| Formula | Symmetry | System | Method | Remark | Result | measured |
|---|---|---|---|---|---|---|
| Ag5CuGe2 | No. 25 | - | GGA-PBEsol | - | V/N 16.1 Å^3/atom | - |
| KLiHI | No. 99 | biaxially strained by +1.5% in the (100) plane | PBE+D3(BJ) | doubtful | electron band mass 0.65 m_0 | - |
| Cu3Au-type Pt3Pb | - | - | r2SCAN meta-GGA | - | electronic DOS in a window of about ±0.2 eV centered on the Fermi energy 0.264 states/eV per atom; avg. Fermi velocity vF 3.138 10⁵ m/s; VRH shear modulus G 46.80 GPa; Hill Young's modulus EH 130.0 GPa; second-order elastic constant C11 240.9 GPa; second-order elastic constant C12 171.8 GPa | - |
| ordered W0.75Mo0.25S1.75Te0.25 | - | freestanding sheet, +2.4% equibiaxial in-plane strain | PET-OMat-S (machine-learned potential) | - | total energy per atom referenced to zero strain 15.55 meV atom⁻¹; mean in-plane stress (σxx + σyy)/2 (negative in compression) 3.334 N/m | - |
| fluorite-type MgF2 | Fm-3m | at 16 GPa | GGA-PBEsol | - | V/N 8.9 Å^3/atom | MgF2 (P42/mnm) at ambient pressure: volume 10.73 Å³/atom (diffraction) |
| Pb2YTaF12 | C222 | - | GGA-PBEsol | doubtful | mh* (harmonic average over directions) 1.062 m_0 | - |
| monoclinic GaAlO3 | - | biaxially strained by -1.2% in the (010) plane | PET-MAD-S 1.6 (machine-learned potential) | - | total energy per atom referenced to zero strain 3.929 meV atom⁻¹; average in-plane stress (tensile positive) -5.398 GPa | - |
| Co | No. 229 | - | r2SCAN+rVV10 | doubtful: the cell is unstable against strain in DFT | VRH shear modulus G 104.2 GPa; Hill Young's modulus EH 268.6 GPa; second-order elastic constant C11 284.4 GPa; second-order elastic constant C12 176.7 GPa; second-order elastic constant C44 161.6 GPa | Co (P63/mmc): shear modulus 76.532 GPa, Young's modulus 205.94 GPa (298 K) |
| rhombohedral Bi | - | - | DFT-LDA | - | electronic DOS in a window of about ±0.4 eV centered on the Fermi energy 0.177 states/eV per atom | - |
| Rb3Fe2CoF9 | No. 123 | - | r2SCAN meta-GGA | - | net magnetic moment μ 0.35 Bohr magnetons per atom | - |
| AlCu | No. 187 | +1% strain applied along the [1-100] axis | DFT-LDA | - | V/N 12.8 Å^3/atom | unstrained AlCu (C2/m): volume 14.03 Å³/atom (diffraction) |
| hcp Rh | P63/mmc | - | r2SCAN meta-GGA | - | electronic DOS in a window of about ±0.2 eV centered on the Fermi energy 1.568 states/eV per atom | - |
| WMoSe4 | Pmmn | -0.5% biaxial strain in the (010) plane | GGA-PBE | doubtful: the k-points may have missed a band edge, or a crossing of bands | electron band mass 0.72 m_0 | - |
| Co3NiSi8 | No. 12 | biaxially strained by -0.5% in the (001) plane | MACE-MPA-0 (machine-learned potential) | - | total energy per atom referenced to zero strain 0.498 meV atom⁻¹; average in-plane stress (tensile positive) -1.234 GPa | - |
| Au2CuAl | No. 119 | - | r2SCAN+rVV10 | - | electronic DOS in a window of about ±0.2 eV centered on the Fermi energy 0.242 states/eV per atom; avg. Fermi velocity vF 9.802 10⁵ m/s | - |
| HfTi2Se5Te | - | freestanding sheet | rev-vdW-DF2 | doubtful | workfunction 5.25 eV | - |